DFT results

* Cu₂CoAl₄ (space group P4/mmm): HSE06 energy of formation -0.2 eV per atom
* HfMn₂As₂ (space group I4/mmm), +0.5% equibiaxial strain in (110): PET-OMat-S (machine-learned potential) energy relative to the unstrained cell 0.553 meV/atom, mean in-plane stress, positive in tension 1.107 GPa
* CuAlF₄ (space group P4̄3m), under 2 GPa: LDA volume 12 Å³ per atom
* 21H-silicon carbide (space group P3m1), +2% equibiaxial strain in (0001): PBEsol volume 11 Å³ per atom [measured: unstrained SiC (R3m): volume 10.35 Å³/atom (diffraction)]
* TaF₃Cl (space group Pm3̄m), with the lattice vectors of VF₃Cl: r2SCAN (remark: doubtful) density of states within about 0.2 eV of the Fermi level 0.321 states/eV per atom
* Y4Ag4Se3STe4 (space group Pm): SG4 (remark: doubtful) mean electron mass 0.64 electron masses
* Ti4TaC5 (space group I4/m), at 5 GPa: LDA calculated band gap 0.0 eV
* ordered InOCl₀.₅Br₀.₅ (space group Pmm2), with the lattice vectors of Tl₂O₂ClBr: SCAN+rVV10 mean electron mass 0.31 electron masses
* Pt₂Ag₅Au₅ (space group Pmmm), under uniaxial strain of -2% in the [010] direction: r2SCAN volume 17 Å³ per atom
* LaCeNi₂Bi₂ (space group P4̄m2): PBEsol+SOC net moment 0.1 μB per atom
* Pd₅Au₂Cu (space group I4/mmm): r2SCAN volume 15 Å³ per atom
* SrPdZnAsSb (space group P4/nmm): MACE-MPA-0 (machine-learned potential) volume 23 Å³ per atom
* ordered MgSe₀.₁₂₅Te₀.₈₇₅ (space group Pmm2), under uniaxial strain of +1.5% in the [010] direction: mTASK hole mass (harmonic mean over directions) 0.612 m_e
* ordered SrZr₀.₅Hf₀.₅O₃ (space group Fm3̄m): mTASK (remark: doubtful) hole mass (harmonic mean over directions) 1.307 m_e
* C₆H₂F₄O₂ (space group P2₁/c): r2SCAN+D3(BJ) lowest optical phonon at the zone centre (negative if imaginary) 41.86 cm⁻¹
* CAuClSe (space group Cmcm), -0.5% biaxial strain in the (010) plane: LDA hole mass (harmonic mean over directions) 1.288 m_e
* ordered BeSnP₁.₅As₀.₅ (space group C2): DD-PBE0 calculated smallest direct gap 1.500 eV
* Sr₂Pd₃ZnGe₄ (space group P4̄m2), under uniaxial strain of +1% in the [001] direction: HSE06 volume 20 Å³ per atom
* Fe₁₃Ga₃ (space group Amm2), under 5 GPa: PBEsol volume 11 Å³ per atom
* W₃VSe₈ (space group P6̄m2), +0.8% equibiaxial strain in (101̄0): PBEsol+DMFT largest lasting moment of a d shell in the paramagnet 0.598 μB, largest instantaneous moment of a d shell 1.886 μB, mass enhancement of the quasiparticles 1.543
* MgCd5Se2Te4 (space group P3m1): HSE06 volume 33 Å³ per atom
* ordered Hf₀.₅Zr₀.₅SnO₄ (space group Pm): LDA calculated smallest direct gap 2.931 eV
* ZrTa₃Pt₂Ge₄ (space group Cm): HSE06 calculated band gap 0.0 eV
* Sr6AlGaO2 (space group P4/mmm), P4/mmm order with 67% unlike pairs: PBEsol density 4.123 g/cm³, mean distance to the nearest neighbour 2.753 Å
* Cs₂TlCl₅ (space group I4mm): r2SCAN median energy of the optical transitions 9.426 eV
* LiAgIn2Se4 (space group I-4), +2% biaxial strain in the (100) plane: HSE06 lattice constant c 12.02 Å, density 4.953 g/cm³, mean distance to the nearest neighbour 2.603 Å, shortest distance from In to its first shell of neighbours 2.605 Å, longest distance from In to its first shell of neighbours 2.611 Å, strain normal to the (100) plane -2.645 %
* La₂PBr₂ (space group P3̄m1): HSE06+D3(BJ) (remark: doubtful: it includes the strain energy of another functional's geometry) energy of formation -2.2 eV per atom
* Y₂TaCo₂ (space group Immm), +3% equibiaxial strain in (001): PBEsol density of states within about 0.2 eV of the Fermi level 0.913 states/eV per atom, energy relative to the unstrained cell 21.29 meV/atom, mean in-plane stress, positive in tension 5.780 GPa
* La₄Co₂ZnCd₂ (space group Pm), +1.5% equibiaxial strain in (001): r2SCAN density of states within about 0.2 eV of the Fermi level 0.731 states/eV per atom, energy relative to the unstrained cell 2.150 meV/atom, mean in-plane stress, positive in tension 0.997 GPa
* AgIn₃As₂S₂ (space group P4̄m2): BEEF-vdW elastic constant C44 22.67 GPa, Poisson's ratio (Hill average) 0.325, longitudinal speed of sound in a polycrystal 3.758 km/s, transverse speed of sound in a polycrystal 1.915 km/s, elastic Debye temperature 210.2 K
* Nb2Ir2In (space group P4/mbm): MACE-MPA-0 (machine-learned potential) volume 18 Å³ per atom
* C₄H₈N₂O₂Se (space group P1̄), +1% (010) biaxial strain, out-of-plane dimension fixed: rVV10 (remark: doubtful) hole mass (harmonic mean over directions) 3.538 m_e